1. rhombohedral CsOsF₆ (caesium hexafluoroosmate(V)) (R3̄m): GGA-PBEsol frequency of the lowest Γ-point optical mode (negative values denote imaginary frequencies) -25.68 cm^-1
2. trigonal TePBr (P3m1): r²SCAN+D3(BJ) volumetric mass density 4.968 g/cm³, average nearest-neighbour interatomic distance 2.717 Å, lattice parameter a 3.816 Å, length of lattice vector c 6.320 Å, mean P-site bond distance (CN = 6) 2.740 Å
3. hexagonal vanadium indium tin carbide (V₄InSnC₂) (P6̄m2): HSE06 hybrid DFT formation energy per atom -0.44 eV per atom
4. tetragonal Sc-Ru-Ag compound Sc₃RuAg₂ (P4/mmm), under uniaxial strain of +1% in the [001] direction: PET-OMat-S (machine-learned potential) mean atomic volume 19.1 A^3/atom
5. AuH4WNS4 (I-4), on the lattice of AgH4WNS4: HSE06+D3(BJ) frequency of the lowest Γ-point optical mode (negative values denote imaginary frequencies) -177.3 cm^-1
6. tetragonal platinum nickel germanide (PtNi₂Ge₃) (P4/mmm): BEEF-vdW mean atomic volume 14.4 A^3/atom
7. cubic Zr-Rh-Zn compound ZrRh₂Zn (Fm3̄m): WC calculated energy band gap 0.00 eV
8. monoclinic LuSbO₄ (P2₁/c): GGA-PBEsol static dielectric constant ε_0 16.7
9. orthorhombic B₂NP (Pmn2₁): HSE06 hybrid DFT calculated minimum vertical band gap 1.734 eV
10. monoclinic scandium rubidium copper oxide (Sc₃Rb₂CuO₆) (C2/m): r2SCAN meta-GGA onset of the high-absorption region (α ≥ 10/μm) 4.144 eV, reflectivity at 589 nm 12.94 %, refractive index at a wavelength of 589 nm 2.124, Im(ñ) at 589 nm 0.000, refractive index at a wavelength of 193 nm 2.022, Im(ñ) at 193 nm 1.202
11. rhombohedral NiSnO₃ (nickel(II) stannate) (R3̄), under uniaxial strain of -2.25% in the [112̄0] direction: vdW-DF2 magnetic moment per atom 0.40 μ_B/atom
12. tetragonal Ta-Mo-Ni compound Ta₂MoNi (P4/mmm): r²SCAN+rVV10 formation energy per atom -0.15 eV per atom
13. monoclinic Ag₂CuC₃N₃S₃ (Cm): r2SCAN meta-GGA static dielectric constant ε_0 6.2
14. Ba3Sc2ZrS5O4 (P1): r2SCAN meta-GGA volumetric mass density 4.371 g/cm³, average nearest-neighbour interatomic distance 2.246 Å, lattice parameter a 6.335 Å, b 6.663 Å, length of lattice vector c 8.141 Å, average distance between O and its 2 nearest neighbours 2.096 Å
15. tetragonal Y-Co-Ga compound Y₃Co₂Ga (P4/mmm): LDA (VWN) electronic density of states near the Fermi level (within about 0.2 eV) 0.678 states/eV per atom, degree of spin polarisation around E_F 2.37 %, maximum spin magnetic moment on a single atom 0.578 μB
16. N2S3O2 (C2/c): PET-OMat-S+D3(BJ) (machine-learned potential) (remark: doubtful: it relaxed to a cell whose proportions differ from the given one's by over 8%) mean atomic volume 16.8 A^3/atom
17. cubic Zr-Nb-Mo-Pd compound ZrNbMoPd (F4̄3m): DFT-LDA mean atomic volume 16.6 A^3/atom
18. monoclinic barium phosphide (BaP₃) (C2/m), +3% equibiaxial strain in (100): HSE06 hybrid DFT calculated minimum vertical band gap 1.335 eV
19. tetragonal Nb-Ir-Ru compound Nb₃IrRu₂ (P4/mmm): PET-OMat-S (machine-learned potential) mean atomic volume 16.2 A^3/atom
20. MoNi (P4/mmm), on the lattice of MoIr: r²SCAN+SOC (remark: doubtful: the cells may be in different spin or electronic states, so their differences needn't come from the stated change) electronic density of states near the Fermi level (within about 0.2 eV) 0.917 states/eV per atom
21. tetragonal Mg₅STe₄ (I4̄m2): GGA-PBEsol static dielectric constant ε_0 8.0
22. Heusler GaMnCo₂, under uniaxial strain of +4.5% in the [111] direction: HISS magnetic moment per atom 1.96 μ_B/atom; vs measured: unstrained GaMnCo2 (Fm-3m): saturation moment per atom = 1.018 μB (single crystal, 5 K, SQUID magnetometry)
23. trigonal AlIn₂P₂As (P3m1), -4.5% equibiaxial strain in (0001): GGA-PBEsol E_strained − E_unstrained 48.33 meV per atom, average in-plane stress (σ_xx + σ_yy)/2 (tensile > 0) -7.351 GPa
24. tetragonal Ga₃B₂Bi₅ (I4̄m2): PET-OMAD-S (machine-learned potential) frequency of the lowest Γ-point optical mode (negative values denote imaginary frequencies) 27.44 cm^-1